First-principles data

orthorhombic Zr3Pt2CuIn2Sb (No. 38) was studied in DFT-r2SCAN, where its net magnetization equals 0.0 μB per atom.

Within DFT-PBEsol, rhombohedral Nd3AsSe3 (No. 161) (remark: 4f levels left out) is found to have a temperature derivative of the energy gap near 300 K at constant lattice parameters of -0.209 meV/K, a clamped-ion dielectric permittivity within GGA-PBEsol of 13.70, a static dielectric permittivity εs from the PBEsol functional of 26.9 and a mean polar-mode phonon energy ħω from DFT-PBEsol of 22 meV.

trigonal Sc7In2B10Bi (No. 156) was studied in DFT-r2SCAN, where its net magnetization equals 0.0 μB per atom.

Within DFT-r2SCAN, TaPt8Cu3 (C2/m) is found to have a bulk modulus B of 243 GPa.

chalcopyrite CdSnP2 (I-42d) was studied in r²SCAN+rVV10, where its cell volume per atom equals 25 Å^3/atom.

Within DFT-r2SCAN, Mg2ZnO3 (I4/mmm) is found to have a DOS effective mass of electrons mde of 0.32 m0, a hole density-of-states effective mass of 4.20 m0, a smallest splitting between the lowest and next conduction bands near the conduction band minimum of 4.48 eV, an electron effective mass in the lightest direction of 0.32 m0, an electron effective mass in the heaviest direction of 0.34 m0 and an abs(Ec↑ − Ec↓) of 0.00 eV.

Within DFT-r2SCAN, the (11-20) surface of rhombohedral LaAlO3 (R-3c) is found to have a surface energy σ of 1.5 J m⁻².

Within r²SCANh, rhombohedral In8Ga7SbP16 (No. 160) is found to have a formation energy of -0.3 eV/atom.

Within DFT-r2SCAN, triclinic Na14Cd3Sb4O20 (No. 2) is found to have a bulk modulus B of 82 GPa.

tetragonal CdBeTe2 (No. 112) was studied in r²SCAN+rVV10, where its net magnetization equals 0.0 μB per atom.

Within r²SCAN+rVV10, the (10-1) surface of CsAgHfTe2S (P21/m) (remark: may be polar) is found to have a surface energy σ of 0.7 J m⁻².

Within an estimate of Ce³⁺'s light (PBEsol ΔSCF and a learned potential's force constants), tetragonal LiBaMgAlGeN4 (No. 82) is found to have an estimated Ce³⁺ Stokes shift of 0.16 eV and an estimated FWHM of each of the two Ce³⁺ emission bands at 300 K of 167 meV.

orthorhombic vanadium dioxide (VO2) (No. 61) was studied in DFT-r2SCAN, where its largest local moment equals 0.81 μ_B, its μ_0M_s equals 0.38 T and its FM stabilisation energy against the most favourable competing order equals 26 meV per magnetic atom.

Within DFT-r2SCAN, AgBi9Nb4W4O36 (Pm) is found to have a net magnetization of 0.0 μB per atom.

rhombohedral Ba8Ru7O24 (No. 166) was studied in DFT-r2SCAN, where its cell volume per atom equals 14 Å^3/atom.

Within DFT-r2SCAN, B2 PdZn (No. 221) is found to have a net magnetization of 0.0 μB per atom.

K3Ca12Bi4Se3Br9 (R32) was studied in DFT-r2SCAN, where its shear modulus equals 19 GPa and its Young's modulus E equals 48 GPa.

Within DFT-r2SCAN, triclinic Sr3Ru3O13 (No. 2) is found to have a D_calc of 4.49 g/cc and an atomization energy per atom of 4.90 eV/atom.

orthorhombic ZnBeSi2N4 (No. 31) was studied in DFT-HSE06, where its computed smallest valence-to-conduction band separation at the same k-point equals 5.63 eV, its D_calc equals 4.21 g/cc and its energy relative to the most stable decomposition products equals 51 meV/atom.

The (0001) face of trigonal CaZr8Mo4Sn3B20 (No. 164) was studied in the study of adsorption in HSE06+D4 (starting from r²SCAN's structures), where its H adsorption energy (HSE06+D4) equals 0.47 eV, its CO adsorption energy (HSE06+D4) equals -0.57 eV and its HSE06+D4 adsorption energy difference ΔE_H* − ΔE_CO* equals 1.04 eV.

monoclinic Mg6Hf9N16 (No. 3) was studied in DFT-HSE06, where its net magnetization equals 0.0 μB per atom.

Within derived from HSE06, and from the study of self-trapping (r²SCAN, with the carrier's self-interaction removed), Ca3TeO6 (P21/c) is found to have a computed Eg − STH level depth of 3.47 eV.

Within a hydrogen-like model (on r²SCAN+rVV10's band mass), interstitial H in Al2Ge5O13 (C2/c) (remark: a hydrogen-like estimate) is found to have a Hi donor transition level below the CBM, calculated with DD-RSH-CAM of 0.03 eV and a DD-RSH-CAM energy separation between the deepest defect level and the nearer of the VBM and CBM of 0.03 eV.

Interstitial H in CoRuP2 (P21/m) was studied in DFT-r2SCAN, where its H binding energy (one added atom) equals -1.26 eV, its excess volume of the cell with one added H atom over the pristine cell equals 4.0 Å³ and its change in total magnetic moment of the cell on adding one H atom equals 0.00 μ_B.

orthorhombic K2(NO2)(NO3) (No. 31) was studied in DFT-HSE06, where its computed smallest valence-to-conduction band separation at the same k-point equals 4.41 eV.

Within a learned potential (on structures that it relaxed and DFT didn't), orthorhombic Rb2MgO2 (No. 72) (ion: O, by: vacancy, directions: 1) is found to have a diffusion barrier of oxygen vacancies along the easiest route, computed with a machine-learning force field (MLFF) of 0.87 eV.

Fe5Ga3 (Cmmm) was studied in DFT-r2SCAN, where its D_calc equals 7.98 g/cc, its energy relative to the most stable decomposition products equals 27 meV/atom, its atomization energy per atom equals 4.07 eV/atom and its DOS at the Fermi level equals 0.36 per eV per atom.

Within DFT-r2SCAN, tetragonal ScMnP (No. 129) is found to have a net magnetization of 1.0 μB per atom.

Within r²SCAN+rVV10, t-barium tetrafluorostannate is found to have a cell volume per atom of 17 Å^3/atom.

Within r²SCAN+U, monoclinic NaCa3Mn8O16 (No. 6) is found to have a shear modulus of 75 GPa and a Young's modulus E of 191 GPa.

Within DFT-r2SCAN, CrTiNb10Te16 (Pm) (remark: the magnetic order is undecided) is found to have a largest local moment of 3.12 μ_B, a μ_0M_s of 0.04 T, a magnitude of the spin polarisation P at the Fermi energy of 18 % and a FM stabilisation energy against the most favourable competing order of 0.0 meV per magnetic atom.

Within r²SCAN+rVV10, monoclinic CaBiGe(OH)Se3 (No. 12) is found to have a net magnetization of 0.0 μB per atom.